DFT results

| compound | symmetry | system | theory | remark | calculated E_gap [eV] | expt. |
|---|---|---|---|---|---|---|
| Pd₂InSb | Pmn2₁, #31 | - | r2SCAN meta-GGA | - | 0.00 | - |
| NaLiCu2Se2 | P4mm | +3% uniaxial strain along [001] | HSE06 hybrid DFT | - | 1.47 | - |
| ordered Ga₀.₈₇₅Al₀.₁₂₅N | Cm, #8 | - | HSE06 hybrid DFT | - | 3.48 | - |
| wurtzite AlAs | P63mc | - | rev-vdW-DF2 | - | 1.69 | AlAs (F-43m): band gap 2.17 eV (298 K) |
| MnCl2 | P42/nmc | - | PBE0 | not the ground state | 5.44 | - |
| ordered Hf₀.₇₅Zr₀.₂₅O₂ | P2/m, #10 | external pressure of 3 GPa | DFT-LDA | - | 3.62 | - |
| alpha-Ga2O3 | R-3c | - | vdW-DF-C09 | - | 2.22 | band gap 5.1 eV (α, corundum) |
| NaCu₇O₄ | C2/m, #12 | - | HSE06 hybrid DFT | - | 2.37 | - |
| In₇AlP₃Sb₅ | P3m1, #156 | - | DFT (PBE) | - | 0.00 | - |
| alpha-NaOH | Cmcm, #63 | under biaxial strain of +1.5% in the (001) plane | HSE06@PBE | - | 4.74 | - |
| ordered CdSe₀.₅Te₀.₅ | R3m, #160 | under biaxial strain of -2% in the (0001) plane | LAK | - | 0.75 | - |
| Ru2PtAgAl | I4mm | +1.5% uniaxial strain along [110] | WC | - | 0.00 | - |
| AlGaO3 | R3c | +2% biaxial strain in the (11-20) plane | HSE06@PBE | - | 5.38 | AlGaO3 (alloy, R-3c): band gap 6.45 eV (film, XPS energy-loss onset) |
| TiMo | Cmmm, #65 | - | LAK | - | 0.00 | - |
| Sc8AlInN10 | R-3m | at 6 GPa | DFT (PBE) | - | 0.26 | - |
| Mg₂HfTiO₆ | Fm3̄m, #225 | - | HSE06 hybrid DFT | - | 2.55 | - |
| InBN2 | Pmm2 | - | HSE06@PBE | - | 1.38 | - |
| WSSe | P3̄m1, #164 | (0001) biaxial strain, ε_∥ = +3%, ε_⊥ = 0 | DFT (PBE) | - | 0.65 | WSSe (P3m1): optical gap 1.84 eV (film, 1 layer, photoluminescence band centre) |
| SnZnS₂ | R3m, #160 | - | HSE06@PBE | - | 1.56 | - |
| CaSrZr₂O₆ | P4/mmm, #123 | - | SCAN | - | 3.90 | - |
| Sc8InGaN10 | P-1 | - | DFT (PBE) | - | 0.59 | - |
| SrO₂ | I4/mmm, #139 | external pressure of 4 GPa | HSE06 hybrid DFT | - | 4.69 | - |
| ordered Cd₀.₅Hg₀.₅S | P3m1, #156 | - | PW91 | - | 0.26 | - |
| CsNdTi₂O₆ | P4/mmm, #123 | - | HSE03 | doubtful: the k-points may have missed a band edge, or a crossing of bands | 2.76 | - |
| L12 TiRh₃ | - | lattice parameters set to HfRh₃ values | DFT (PBEsol) | - | 0.00 | unstrained TiRh3 (Pm-3m): band gap 0 eV (a metal, no gap) |
| zinc-blende CdTe | F-43m | +1% biaxial strain in the (110) plane, other dimensions held | TPSS | - | 0.73 | unstrained CdTe (cubic, F-43m): band gap 1.44 eV (direct) |
| ordered Ta₀.₅Nb₀.₅Ru | P4mm, #99 | (110) biaxial strain, ε_∥ = +4.5%, ε_⊥ = 0 | r²SCAN+D3(BJ)-ATM | - | 0.00 | - |
| Mg3CdZn2Se6 | P3m1 | +1.12% shear strain between [1-100] and [0001] | HSE06@PBE | - | 2.05 | - |
| CsScI₄ | Cmmm, #65 | - | PBE0 | - | 3.29 | - |
| TiO₂ | Fd3̄m, #227 | under biaxial strain of -1.5% in the (110) plane | DFT (PBEsol) | - | 3.30 | unstrained TiO2 (anatase, I41/amd): band gap 3.2 eV |
| fluorite-type SiO₂ | Fm3̄m, #225 | - | DFT-LDA | - | 1.68 | SiO2 (phase not stated): band gap 9.0 eV (indirect) |
| HfZrSn₄S₁₂ | - | 2D form, uniaxial strain of +1% parallel to the shortest primitive vector | DFT (PBE) | - | 1.06 | - |